alpha-quartz silicon dioxide (space group P3₂21) (+0.5% (0001) biaxial strain) was studied in r2SCAN, where its m_e* equals 0.50 mₑ. As measured, SiO2 (amorphous) has an electron mass of 0.5 m_e (film, tunnelling effective mass, thermally grown thin oxide, Fowler-Nordheim tunnelling).
1T-molybdenum disulphide was studied in PBE+D3(BJ), where its mean atomic volume equals 17 A^3/atom. In the lab, MoS2 (R3m) shows a volume of 17.61 Å³/atom (diffraction).
In2SeS (space group R3m) (-0.75% uniaxial strain along [0001]) was studied in LDA, where its mean atomic volume equals 26 A^3/atom.
Within PBEsol, germania (GeO₂) (space group I4₁/amd) is found to have a calculated lowest direct band-gap energy E_dir of 2.930 eV. In experiments on GeO2 (rutile, P42/mnm), the band gap is 4.68 eV (10 K, optical absorption).
Within PBEsol, BaPbTi₂O₆ (space group Amm2) (fixed BaPbSn₂O₆ cell) (remark: without LO-TO splitting) is found to have a highest Γ-point phonon frequency of 582 1/cm.
YScInN3 (space group Imm2) was studied in PBE, where its calculated band-gap energy equals 1.2 eV.
LaY (space group P6̄m2) (under an applied pressure of 8 GPa) was studied in PET-MAD-S 1.6 (machine-learned potential), where its lowest optical-branch frequency at the BZ center (negative for an imaginary mode) equals 66.64 1/cm.
zinc-blende germanium carbide (space group F4̄3m) (+2% (001) biaxial strain) was studied in GLLB-SC, where its m_e* equals 0.34 mₑ.
Within GFN1-xTB (tight binding), ordered In₀.₂₅Ga₀.₇₅N (space group P4̄m2) is found to have a lowest optical-branch frequency at the BZ center (negative for an imaginary mode) of 79.56 1/cm.
Cs2LiGaBr6 (space group P4/mmm) was studied in SevenNet-l3i5 (machine-learned potential), where its VRH shear modulus G equals 8.41 GPa, its E_Hill equals 20.99 GPa, its c11 equals 31.56 GPa, its c12 equals 12.81 GPa, its c13 equals 7.74 GPa and its c33 equals 15.41 GPa.
LaB₂ (space group P6/mmm) was studied in optB88-vdW, where its density of states within about 0.2 eV of the Fermi energy equals 0.593 states/eV per atom and its average Fermi velocity equals 5.047 10⁵ m/s.
Within PBEsol, KScZr₂O₆ (space group Amm2) is found to have a calculated band-gap energy of 3.5 eV.